Computed values

MACE-MPA-0 (machine-learned potential) gives Ca2AuMg in P4/mmm an average volume per atom of 27 Å³ per atom.
PET-OMat-S (machine-learned potential) gives CaMg2PdPt in Cmcm an average volume per atom of 21 Å³ per atom.
LAK predicts that In2Ga3As4P in I-4m2 has a calculated lowest direct band-gap energy E_dir of 1.100 eV.
r²SCAN gives Mg7Zn in Fm-3m a ρ(300 K) of 6 uOhm cm.
HSE gives Ti4TaV3Mn2 in Amm2 (+3% uniaxial strain along [100]) a calculated E_gap of 0.0 eV.
TM gives La2BiSb in P4/mmm a heat of formation of -1.2 eV atom⁻¹.
TM predicts that ScHf4Ti in Amm2 (+2.4% biaxial strain in the (100) plane) has an average volume per atom of 22 Å³ per atom.
PET-OMat-S (machine-learned potential) predicts that BaSrSc2Te6 in Cm has an average volume per atom of 38 Å³ per atom.
GGA-PBEsol predicts that Al2B5N6P in R3m (+3% biaxial strain in the (0001) plane) (remark: without LO-TO splitting) has a highest phonon wavenumber at q = 0 (without LO–TO splitting) of 1169 1/cm.
r²SCAN predicts that CaAl2Se4 in I422 has a heat of formation of -1.4 eV atom⁻¹.
LDA gives Heusler Co2MnSn a net magnetic moment μ of 1.3 Bohr magnetons per atom. When it is measured, the saturation moment per atom is 1.24 μB (low temperature compared to Tc, SQUID magnetometry).
GGA-PBEsol predicts that manganic fluoride (MnF3) in Pm-3m has a density of states within about 0.2 eV of the Fermi energy of 0.138 states/eV per atom, a spin polarisation in the vicinity of the Fermi level of 100 % and a largest local spin magnetic moment μ_spin of 3.453 μB. Experimentally, MnF3 (monoclinic, C2/c) has an ordered moment of 4 μB (for Mn, neutron diffraction).
r²SCAN gives hafnium(IV) silicate (HfSiO4) in I-4m2 (remark: doubtful: two programs disagree under PBEsol) a heat of formation of -3.3 eV atom⁻¹. When HfSiO4 (hafnon (zircon structure), I41/amd) is measured, the formation enthalpy is -2050.6 kJ/mol (298 K, drop solution calorimetry).
HSE gives MgScV2N in P4/mmm a heat of formation of -0.5 eV atom⁻¹.
r²SCAN gives Cd2HfSnO6 in R3 (-1.5% biaxial strain in the (0001) plane) a cell parameter a of 5.452 Å, a lattice parameter c of 14.46 Å, a crystallographic density Dx of 8.275 g/cm³, an average distance from each atom to its closest neighbor of 2.071 Å, a shortest Cd–X distance (X in the first shell) of 2.195 Å and a longest Cd–neighbour distance in the first coordination sphere of 2.203 Å.
HSE gives Ta2CrFe in P4/mmm (remark: doubtful) a Voigt–Reuss–Hill shear modulus of 74.28 GPa, an E_Hill of 192.6 GPa, an elastic constant C11 of 298.0 GPa, an elastic constant C12 of 101.8 GPa, an elastic constant C13 of 100.0 GPa and an elastic constant C33 of 230.7 GPa.
SevenNet-l3i5 (machine-learned potential) gives KCaAs in P4/nmm a heat of formation of -0.9 eV atom⁻¹.
r²SCAN gives SrCaSbI in R3m a hole effective mass (harmonic mean over directions) of 0.562 m₀.
RS-DDH gives Ga3AlP2As2 in R3m a calculated E_gap of 1.9 eV.
PET-OMat-S (machine-learned potential) gives Hf2InGa in Amm2 a B0 of 104 GPa.
GAM gives sodium nitrite (NaNO2) in Imm2 an average volume per atom of 14 Å³ per atom. Experiment gives it a volume of 13.83 Å³/atom (diffraction).
GGA-PBEsol predicts that LaSc2NC2 in P-3m1 (on the lattice of LaSc2NO2) has a density of states within about 0.2 eV of the Fermi energy of 0.882 states/eV per atom.
GGA-PBEsol predicts that CsKCa2Sb2 in P4mm has a Debye temperature from elastic constants of 153.3 K.
r²SCAN predicts that Mn2Co4Al3In3 in I4/mmm (remark: without LO-TO splitting) has a highest phonon wavenumber at q = 0 (without LO–TO splitting) of 288 1/cm.
GGA-PBEsol predicts that CaMgZnAl in F-43m (at 1.5 GPa) (remark: without LO-TO splitting) has a highest phonon wavenumber at q = 0 (without LO–TO splitting) of 268 1/cm.
r²SCAN+D4 gives Mg6CdZnTe8 in P4/mmm (remark: doubtful) a density of states within about 0.4 eV of the Fermi energy of 0.244 states/eV per atom.
GLLB-SC gives SrCa2As2 in P-3m1 an electron effective mass m* of 0.76 m₀.
GGA-PBEsol gives Ga8P3As4Sb in Pm a B0 of 72 GPa.
GGA-PBEsol predicts that LuBiO4 in P2/c (remark: doubtful) has a hole effective mass (harmonic mean over directions) of 1.087 m₀.
r²SCAN+rVV10 predicts that BaNiZnCl6 in P312 has a net magnetic moment μ of 0.2 Bohr magnetons per atom.
HISS gives In5GaS8 in I-4 (at 6 GPa) an average volume per atom of 20 Å³ per atom.
r²SCAN+D3(BJ)-ATM gives RbLiZnSe2 in I-4m2 an average volume per atom of 24 Å³ per atom.